Computed values

Task: estimate the PET-OMat-S (machine-learned potential) result for Pb5SSe2Te2 [R3m].
Answer: ΔHf -0.49 eV/atom

Task: estimate the PBE result for LaFeSi [P4/nmm] (+1% [110] uniaxial strain).
Answer: average volume per atom 20.4 A^3/atom

Task: estimate the PBEsol result for MgCd2ZnS4 [P3m1] (-2.4% [11-20] uniaxial strain).
Answer: mean transverse strain ε_trans 0.803 %

Q: What does PBE+D3(BJ) give for In2S3 [R-3m] (+1.5% biaxial strain in the (0001) plane)?
A: The average volume per atom is 22.5 A^3/atom.
Experimentally, unstrained In2S3 (R-3c) has a volume of 21.83 Å³/atom (diffraction).

Task: estimate the PBEsol result for HfTiN2 [P4/mmm] (-1% equibiaxial strain in (001)).
Answer: unit-cell edge length a 3.065 Å, lattice constant c 4.380 Å, density 10.27 g/cm^3, avg. NN distance rNN 2.167 Å, shortest Hf–neighbor distance in the first coordination shell 2.167 Å and distance from Hf to its farthest first-shell neighbor 2.190 Å

Q: What does LDA give for D023 ZrAl3 [I4/mmm] (at 5 GPa)?
A: The average volume per atom is 15.9 A^3/atom.
Measurements on ZrAl3 (I4/mmm) at ambient pressure find a volume of 17.26 Å³/atom (diffraction).

Task: estimate the r²SCAN result for AlAs [Pa-3].
Answer: theoretical Eg (direct) 0.790 eV
Experiment gives AlAs (F-43m) a smallest direct gap of 3.02 eV.

Task: estimate the PBEsol result for Mn2Sb (dimanganese antimonide) [P4/nmm] (+2.25% shear deformation between [001] and [110]) (remark: not the ground state).
Answer: total magnetic moment per atom 1.66 μB/atom
Experimentally, unstrained Mn2Sb (P4/nmm) has a saturation moment per atom of 0.633 μB.